Compound, Symmetry, System, Method, Result, measured
AlSiP3, Pnma, -, DFT-r2SCAN, a-axis lattice constant 5.881 Å; b-axis lattice constant 9.881 Å; cell length c 6.104 Å; crystallographic density Dx 2.772 g/cc; mean nearest-neighbour distance 2.255 Å; smallest interatomic separation 2.171 Å, "a = 5.861, b = 9.872, c = 6.088 Å (diffraction, on the paper's own axes)"
tetragonal La2MgN2, I4/mmm, "manganese substituting for magnesium, 1 in 5", DFT-r2SCAN, a-axis lattice constant 3.781 Å; cell length c 13.40 Å; average of the 2 shortest interatomic distances from the doping site 1.971 Å; relative variation of the volume per atom -1.750 %, -
triclinic PbAuNaSe2, P-1, "indium substituting for lead, 1 in 6", DFT-r2SCAN, a-axis lattice constant 4.872 Å; b-axis lattice constant 7.311 Å; cell length c 7.824 Å; average of the 6 shortest interatomic distances from the doping site 3.091 Å; relative variation of the volume per atom -1.061 %, -
orthorhombic Al2GaIn3Sb6, Pmm2, -, DFT-r2SCAN, a-axis lattice constant 4.487 Å; b-axis lattice constant 13.48 Å; cell length c 6.362 Å, -
monoclinic TaCsI6, C2/c, -, DFT-r2SCAN, a-axis lattice constant 13.86 Å; b-axis lattice constant 7.277 Å; cell length c 14.06 Å, -
trigonal PtLaI, P-3m1, -, HSE06+D3, a-axis lattice constant 4.397 Å; cell length c 11.71 Å; crystallographic density Dx 7.803 g/cc; mean nearest-neighbour distance 2.989 Å; average spacing between neighboring layers 11.71 Å, -
tetragonal zirconium monosulfide (ZrS), P4/nmm, "lithium substituting for zirconium, 12.5% Li", DFT-r2SCAN, a-axis lattice constant 3.630 Å; cell length c 5.428 Å; average of the 6 shortest interatomic distances from the doping site 2.587 Å; relative variation of the volume per atom -0.638 %, -
monoclinic Al6CuRu3, C2, -, DFT-r2SCAN, a-axis lattice constant 4.342 Å; b-axis lattice constant 14.38 Å; cell length c 4.341 Å, -
monoclinic WAs4, C2/c, -, DFT-r2SCAN, a-axis lattice constant 5.762 Å; b-axis lattice constant 11.84 Å; cell length c 6.201 Å; crystallographic density Dx 8.099 g/cc; mean nearest-neighbour distance 2.459 Å; lattice parameter β (conventional cell) 110.4 °, -
monoclinic TiZrSe4, P2/m, "rhenium substituting for titanium, 1 in 4", r2SCAN+D3(BJ), a-axis lattice constant 6.116 Å; b-axis lattice constant 3.666 Å; cell length c 6.314 Å; average of the 6 shortest interatomic distances from the doping site 2.573 Å; relative variation of the volume per atom -0.357 %, -
tetragonal InCr2Se4, I41/amd, "zinc substituting for indium, 1 in 4", DFT-PBEsol, a-axis lattice constant 7.567 Å; cell length c 10.71 Å; average of the 4 shortest interatomic distances from the doping site 2.486 Å; relative variation of the volume per atom -2.591 %, -
cubic Co7Ti4Ge6, Im-3m, "gallium substituting for germanium, 1 in 12", DFT-r2SCAN, a-axis lattice constant 7.590 Å; average of the 5 shortest interatomic distances from the doping site 2.413 Å; relative variation of the volume per atom -0.021 %, -
trigonal Zn5Mg3S7Se, P3m1, -, DFT-r2SCAN, a-axis lattice constant 3.902 Å; cell length c 25.54 Å, -
BaMgBi2, P4/nmm, -, DFT-r2SCAN, a-axis lattice constant 4.686 Å; cell length c 12.62 Å; crystallographic density Dx 6.946 g/cc; mean nearest-neighbour distance 3.228 Å; average distance from Ba to its 12 nearest neighbors 3.859 Å, -
orthorhombic Al5GaP3As3, Pmm2, -, DFT-r2SCAN, a-axis lattice constant 3.940 Å; b-axis lattice constant 3.941 Å; cell length c 16.70 Å, -
triclinic Pd13Rh2, P-1, -, DFT-PBEsol, a-axis lattice constant 4.730 Å; b-axis lattice constant 6.111 Å; cell length c 8.190 Å, -
monoclinic Ge12Si19Sb, Cm, -, DFT-r2SCAN, a-axis lattice constant 13.62 Å; b-axis lattice constant 7.844 Å; cell length c 13.60 Å, -
tetragonal In2Ba3O6, I4/mmm, "zirconium substituting for indium, 1 in 6", DFT-r2SCAN, a-axis lattice constant 4.233 Å; cell length c 21.49 Å; average of the 5 shortest interatomic distances from the doping site 2.050 Å; relative variation of the volume per atom 0.683 %, -
rhombohedral Ga3InN4, R3m, "cadmium substituting for indium, 1 in 4", DFT-r2SCAN, a-axis lattice constant 3.256 Å; cell length c 32.53 Å; average of the 4 shortest interatomic distances from the doping site 2.174 Å; relative variation of the volume per atom -0.068 %, -
β-TaNO, -, "platinum substituting for tantalum, 1 in 8", DFT-r2SCAN, a-axis lattice constant 5.016 Å; b-axis lattice constant 5.020 Å; cell length c 5.196 Å; average of the 7 shortest interatomic distances from the doping site 2.138 Å; relative variation of the volume per atom 0.852 %, -
cubic mercury telluride, F-43m, -, DFT-r2SCAN, a-axis lattice constant 6.578 Å, a = 6.44 Å (sphalerite)
trigonal AlGa5P2Sb4, P3m1, -, DFT-r2SCAN, a-axis lattice constant 4.192 Å; cell length c 20.51 Å, -
hexagonal Ir3ZrB4, P63/m, "hafnium substituting for zirconium, 25% Hf", DFT-r2SCAN, a-axis lattice constant 7.585 Å; cell length c 3.522 Å; average of the 18 shortest interatomic distances from the doping site 2.788 Å; relative variation of the volume per atom -0.222 %, -
tetragonal Ga4Au3Sr, P4/mmm, -, DFT-PBEsol, a-axis lattice constant 4.350 Å; cell length c 8.580 Å; crystallographic density Dx 9.791 g/cc; mean nearest-neighbour distance 2.709 Å; average distance from Au to its 5 nearest neighbors 2.634 Å, -